Computed values

Task: estimate the B3LYP result for trigonal Cs₂La₂TeSe₃ (P3m1).
Answer: volume 39.9 A^3/atom

Task: estimate the DFT-PBEsol result for orthorhombic YLuTa₂N₄O₂ (Fmm2).
Answer: volume 12.0 A^3/atom

Q: What does DFT-PBEsol give for tetragonal AgNaAl₂Te₄ (I4̄)?
A: The mh* (harmonic average over directions) is 0.361 m_0.

Q: What does DFT-PBEsol give for NaCrSe2 (R-3m)?
A: The density is 4.789 g/cm³, the average nearest-neighbour interatomic distance is 2.637 angstrom, the a is 3.718 angstrom, the c is 20.24 angstrom and the ⟨d⟩ from the Na site to its 12 NNs is 3.338 angstrom.
Measurements on it find a = 3.708, c = 20.29 Å (CsCl2I type).

Task: estimate the hybrid DFT (HSE06) result for hexagonal YNi (P6₃/mmc).
Answer: formation energy from the elements -0.36 eV atom⁻¹

Task: estimate the vdW-DF2 result for NiAs-type NbS (P63/mmc).
Answer: volume 17.1 A^3/atom
When it is measured, the volume is 15.42 Å³/atom (diffraction).

Q: What does PET-OMat-S (machine-learned potential) give for U2CoS5 (C2/c) (+3% biaxial strain in the (001) plane)?
A: The strain energy is 10.39 meV atom⁻¹ and the mean in-plane stress (negative in compression) is 2.764 GPa.

Q: What does r²SCAN+D3(BJ) give for CaRuAs (P4/nmm)?
A: The volume is 19.4 A^3/atom.

Q: What does DFT (r2SCAN) give for Zn3N2 (Fmmm)?
A: The a is 4.367 angstrom, the b is 4.375 angstrom, the c is 12.22 angstrom, the density is 6.379 g/cm³, the average nearest-neighbour interatomic distance is 1.962 angstrom and the shortest center-to-vertex distance in the Zn coordination polyhedron is 1.840 angstrom.
In the lab, Zn3N2 (cubic, Ia-3) shows a density of 6.4 g/cm³ (calculated from crystal structure).

Q: What does DFT (r2SCAN) give for tetragonal Mn₄Ni₅ (I4/mmm) (+3% biaxial strain in the (001) plane) (remark: not the ground state; doubtful)?
A: The volume is 12.5 A^3/atom.

Task: estimate the MACE-MPA-0 (machine-learned potential) result for monoclinic TiNi₅ (C2/m).
Answer: formation energy from the elements -0.28 eV atom⁻¹

Q: What does DFT-PBEsol give for AgPtAu6 (I4/mmm)?
A: The B0 is 179 GPa.